Simulation summary

DFT (LDA) run on MoSeTe, sheet, two layers, turned 180°, Te over Se finished: interlayer binding energy of the bilayer = 0.124 J/m²
vdW-DF-cx run on Mg3Sb2As4 (P-43m, No. 215) finished: density of electronic states g(E) within roughly 0.4 eV on either side of the Fermi level = 0.262 states/eV per atom
PBE+D3(BJ) run on MoSTe (P6_3mc, No. 186) finished: average ε∞ = 16.46, static refractive index n(0) averaged over directions = 4.058
DFT-HSE06 run on Zn2PBr, nanosheet, double layer, interlayer rotation 180°, Br at the P top site (remark: doubtful) finished: electron affinity = 3.72 eV
DFT-PBE run on In (indium) (I4/mmm, No. 139) finished: density of electronic states g(E) within roughly 0.4 eV on either side of the Fermi level = 0.476 states/eV per atom, intraband plasma frequency ωp (isotropic average) = 10.02 eV, intraband plasma energy for polarisation parallel to the basal plane = 10.11 eV, intraband plasma frequency ωp (E ∥ c) = 9.839 eV, ⟨ρλ⟩ (orientational average) = 7.548 10⁻¹⁶ Ω m², basal-plane ρλ = 7.380 10⁻¹⁶ Ω m² [experimental value: plasma energy = 10.9 eV (unrestricted Drude plus two-Lorentz fit)]
DFT-PBEsol run on WN (tungsten mononitride) (P6_3/mmc, No. 194) finished: V/N = 10.0 Å³ per atom [experimental value: WN (P-6m2): volume = 10.23 Å³/atom (diffraction)]
DFT-r2SCAN run on LiBiTiSnO6 (R3), 1 + 1 superlattice finished: me* = 0.92 m₀
DFT-PBEsol run on In2MgZnSi2N6 (P1), 2 + 2 superlattice finished: V/N = 11.9 Å³ per atom
DFT-PBE run on In2O3 (P-3m1) (remark: doubtful: it includes the strain energy of another functional's geometry) finished: formation enthalpy = -1.39 eV/atom [experimental value: In2O3 (Ia-3): formation enthalpy = -925.8 kJ/mol (298 K, Kubaschewski thermochemical tables)]
LAK run on Ni2PdFe (Pmm2, No. 25) finished: density of electronic states g(E) within roughly 0.4 eV on either side of the Fermi level = 0.559 states/eV per atom, spin polarization P close to the Fermi level = -57.91 %, maximum local spin moment = 3.397 Bohr magnetons
Stillinger-Weber (force field) run on ZnCd3S2Te2 (Pm, No. 6) finished: bulk modulus B = 55 GPa
SevenNet-l3i5 (machine-learned potential) run on SnTiLaNaO6 (P4/mmm, No. 123), superlattice period 2 + 2 finished: formation enthalpy = -2.55 eV/atom
DFT-PBE run on CuAu-ordered InGaSb2 (P-4m2), 1 + 1 superlattice finished: bulk modulus B = 40 GPa
LDA+U run on Zn2Co2O2TeSe (P3m1, No. 156), superlattice period 1 + 1 finished: spin polarization P close to the Fermi level = -61.65 %, maximum local spin moment = 2.484 Bohr magnetons
DFT-PBEsol run on Al2YGe2 (P-3m1, No. 164) finished: V/N = 20.3 Å³ per atom [experimental value: volume = 20.52 Å³/atom (diffraction)]
PBE0@PBE run on AsSI (arsenic sulfoiodide) (Pnma, No. 62) finished: calculated VBM–CBM gap = 2.76 eV